First-principles data

With DFT (PBE), we obtain for Mg2O4Si [P63mc] a calculated density of 3.037 g/cc, a mean nearest-neighbour (NN) spacing of 1.718 Å, a lattice parameter a of 5.542 Å, a unit-cell edge length c of 5.785 Å and a closest interatomic contact involving magnesium of 1.810 Å. Measurements on Mg2O4Si (forsterite, Pnma) find a density of 3.2 g/cm³.
With DFT (PBE), we obtain for AlAsInP [Pmm2] a longest As–X distance (X = first-shell neighbor) of 2.634 Å.
With DFT-LDA, we obtain for HfSiO4 [R-3m] (+1.5% biaxial strain in the (0001) plane) an energy relative to the unstrained structure of 4.555 meV per atom and a half-trace of the in-plane stress tensor (compression negative) of 2.192 GPa.
Calculations on CdCsF2I [Pmmm] with DFT (PBE) (remark: without LO-TO splitting) yield a highest optical phonon frequency at Γ of 302 cm-1.
Calculations on In3Pd3Sn2 [R3m] (at 4 gigapascals) with DFT (PBE) yield a lattice parameter a of 4.497 Å, a unit-cell edge length c of 29.16 Å, a calculated density of 8.792 g/cc, a mean nearest-neighbour (NN) spacing of 2.775 Å, a smallest first-neighbour distance of indium of 2.715 Å and a longest In–X distance (X = first-shell neighbor) of 3.562 Å.
With GW (G0W0 from PBE), we obtain for rutile-type Br2Ca [P42/mnm] (uniaxial strain ∥ [110]: +2%) a calculated minimum direct energy gap of 6.759 eV.
With PET-MAD-S 1.6+D3(BJ) (machine-learned potential), we obtain for AuBiCl4 [C2/m] a wavenumber of the lowest-lying optical phonon at the Brillouin zone centre (negative if imaginary) of -139.7 cm-1.
Calculations on LiNi3Cu3Sn [Amm2] with DFT (PBEsol) yield a mean density of states in a window of roughly ±0.2 eV centred on E_F of 0.493 states/eV per atom.
With DFT (PBEsol), we obtain for Ge5Si3 [Cm] (+2% biaxial strain in the (001) plane) an energy relative to the unstrained structure of 8.359 meV per atom and a half-trace of the in-plane stress tensor (compression negative) of 2.989 GPa.
Calculations on Mg4SeTe3 [P3m1] with PET-MAD-S 1.6 (machine-learned potential) yield a volume per atom of 32 Å3/atom.
With MACE-MPA-0 (machine-learned potential), we obtain for MgAuAl [F-43m] a B_0 of 66 GPa.
With DFT (PBE), we obtain for Heusler Co2GaMn [Fm-3m] (at 4 gigapascals) a volume per atom of 12 Å3/atom.
Calculations on quartz (O2Si) [P3121] ((0001) biaxial strain, ε = +2%) with BKS (force field) (remark: without LO-TO splitting) yield a highest optical phonon frequency at Γ of 1227 cm-1. In the lab, unstrained O2Si (P3221) shows a highest zone-centre phonon of 1157 cm⁻¹ (1.5 K, infrared reflectivity fit).
With DFT (PBEsol), we obtain for ScY2AlN4 [P-42m] a directionally averaged hole effective mass (harmonic mean) of 1.232 m_0, a G_VRH of 35.07 GPa, a Young's modulus (Voigt–Reuss–Hill average) of 96.97 GPa, an elastic stiffness coefficient c11 of 180.5 GPa and an elastic stiffness coefficient c12 of 117.7 GPa.
Calculations on CaCu2O4 [I41/a] (under biaxial strain of -4.5% in the (001) plane, other dimensions fixed) with DFT (PBEsol) (remark: doubtful) yield a directionally averaged hole effective mass (harmonic mean) of 3.249 m_0.
Calculations on BiScO3 [Pnma] (+1.5% uniaxial strain along [100]) with DFT (PBEsol) yield an energy relative to the unstrained structure of 1.570 meV per atom and an applied uniaxial stress (σ > 0 for tension) of 2.793 GPa.